- D022 NbAl3 (space group I4/mmm), at 1.5 GPa: PET-OMAD-S (machine-learned potential) volume 15.5 Å³ per atom
- CsInO2 (space group P63/mmc): DFT (PBE) (remark: doubtful: it includes the strain energy of another functional's geometry) formation energy -1.56 eV per atom
- monoclinic O$_{5}$SnW (space group Pm), +1% biaxial strain in the (001) plane, other dimensions held: DFT (PBEsol) mean distance to the nearest neighbour 1.903 Å, shortest distance from O to its first shell of neighbours 1.804 Å, longest distance from O to its first shell of neighbours 2.185 Å
- hexagonal AlBN$_{2}$ (space group P$\bar{6}$m2): PBE+D3 theoretical smallest direct gap 2.420 eV
- bcc Fe (space group Im-3m): DFT (PBEsol) density of states at the Fermi level 0.941 states/eV per atom, mean Fermi velocity 4.204 10⁵ m/s, spin polarisation near the Fermi level 46.46 %, shear modulus (Hill average) 102.1 GPa, Young's modulus (Hill average) 264.8 GPa, elastic constant C11 316.6 GPa [measured: shear modulus 82 GPa (α bcc), Young's modulus 210 GPa (welded), C11 230 GPa (bcc)]
- monoclinic Mg$_{4}$O$_{8}$SnZr (space group P2/m), +3% biaxial strain in the (001) plane: DFT (r2SCAN) mean electron effective mass 0.42 electron masses
- trigonal PtS$_{6}$Sn$_{2}$ (space group P$\bar{3}$m1): PET-OMat-S+D3(BJ) (machine-learned potential) shear modulus (Hill average) 26.50 GPa, Young's modulus (Hill average) 65.69 GPa, elastic constant C11 152.3 GPa, elastic constant C12 44.00 GPa, elastic constant C13 19.96 GPa, elastic constant C33 29.23 GPa
- hexagonal B$_{2}$Re, at 6 GPa: DFT (PBEsol) volume 8.8 Å³ per atom [measured: B2Re (P63/mmc) at ambient pressure: volume 9.08 Å³/atom (diffraction)]